Simulation summary

Hg3ZnS4 (Cm), (010) surface, 6.1 Å film | DFT-HSE06 | electron affinity 4.19 eV
SrRuO3 (P63/mmc) | DFT (LDA) | density of states within about 0.4 eV of the Fermi level 0.598 states/eV per atom | largest spin moment on one atom 0.005 μB [experiment: SrRuO3 (Pnma): ordered moment = 1.4 μB (for Ru, neutron powder diffraction)]
tetragonal YNiSi (I4_1md), neutral nickel vacancy, simulation box of 30 atoms | DFT-PBEsol | density of states within about 0.4 eV of the Fermi level 0.725 states/eV per atom
TiPd2 (I4/mmm) | DFT-PBEsol | density of states within about 0.4 eV of the Fermi level 0.649 states/eV per atom
monoclinic Sn2Si4C3Ge3 (Pm), neutral germanium vacancy (site 2 of 3), simulation box of 24 atoms | DFT-r2SCAN | mean outward shift of the defect site's first shell of neighbours -0.322 Å | largest shift of a host atom 0.484 Å
trigonal Ce2N2Se (P-3m1), (10-11) slab, 9.1 Å thick | DFT-HSE06 | ionization potential 2.85 eV
orthorhombic Rh2AgZn3 (Cmmm), (010) slab, 6.3 Å thick | rev-vdW-DF2 | density of states within about 0.2 eV of the Fermi level 0.351 states/eV per atom
tetragonal Sr8Sb5Te (I-4), neutral strontium vacancy (site 1 of 2), simulation box of 28 atoms | GAM | density of states within about 0.4 eV of the Fermi level 0.680 states/eV per atom
trigonal HfZr2Se3Te3 (P3m1), sulfur dopant on a tellurium site (site 3 of 3), site fraction 1/12 | HSE06+D3(BJ) | density of states within about 0.4 eV of the Fermi level 0.152 states/eV per atom
tetragonal BeCdSi2P4 (I-4) | PBEsol+D3 | formation energy -0.29 eV per atom
Ti8N3O (C2/m), neutral Ti interstitial, 36-atom cell, from the pure elements | DFT-PBEsol | formation energy 4.85 eV
tetragonal TiFe2Co5 (I4/mmm) | DFT-PBEsol | transverse speed of sound in a polycrystal 2.967 km/s | elastic Debye temperature 444.4 K
Pd2AgGa, (110) film, film thickness ~8 Å | DFT-r2SCAN | work function 4.62 eV
rhombohedral Y4Sc3InN8 (R3m), neutral nitrogen vacancy (site 5 of 8), 48-atom cell, chemical potentials of the pure elements | TM (remark: doubtful: it includes the strain energy of another functional's geometry) | formation energy 3.40 eV
tetragonal Ta3Nb4 (I4/mmm) | BEEF-vdW | density of states within about 0.2 eV of the Fermi level 1.464 states/eV per atom
tetragonal Sn4S5 (I4/m) | DFT-PBEsol | volume 23.8 Å³ per atom
hexagonal YPt2Ge (P6_3/mmc), (11-20) slab, 10.8 Å thick | r²SCAN+SOC | work function 4.01 eV
monoclinic AgZnGaSe3 (Cm), (010) slab, 10.0 Å thick | DFT-PBEsol | surface energy 0.31 J/m²
tetragonal cesium copper tribromide (I4/mmm), (100) slab, 14.6 Å thick | DFT (LDA) | surface energy 0.32 J/m²
cubic cerium dioxide, (111) slab, 9.3 Å thick | DFT-r2SCAN | ionization potential 6.55 eV [experiment: CeO2 (Fm-3m): ionisation energy = 7.7 eV (film, (111) face, photoelectron spectroscopy)]
orthorhombic BTO (C222_1), hydrogen dopant on an oxygen site (site 5 of 5), site fraction 1/18 | MS1 (remark: doubtful: it includes the strain energy of another functional's geometry) | substitution energy 4.43 eV
gamma-CuTi-type TiAg, lead dopant on a titanium site, site fraction 1/16 | DFT-HSE06 | density of states within about 0.4 eV of the Fermi level 0.332 states/eV per atom
rhombohedral SrCaPtAl (R3m), gold dopant on a platinum site, 25% Au substitution | r²SCAN+SOC | density of states within about 0.4 eV of the Fermi level 0.737 states/eV per atom
monoclinic Li2BaSiSSe3 (Cm), antimony dopant on a selenium site (site 1 of 2), site fraction 1/12 | SOGGA | computed widest gap near the Fermi level 1.079 eV | computed gap between filled and empty levels 0.089 eV